Simulation summary

LDA predicts that ZnSe (Fm-3m) has a volume of 18 Å3/atom. Experiment gives ZnSe (F-43m) a volume of 22.76 Å³/atom (diffraction).
RPA@r2SCAN gives cubic Cu2 Sn1 Zr1 (Fm-3m) a formation energy from the elements of -0.2 eV per atom.